Calculations on C15 ZrMo2 with r2SCAN meta-GGA yield a volume per atom of 18.3 Å^3/atom. In the lab, it shows a volume of 18.20 Å³/atom (diffraction). With DFT-LDA, we obtain for O3-NaCoO2 (biaxially strained by -0.5% in the (0001) plane) a volume per atom of 8.8 Å^3/atom.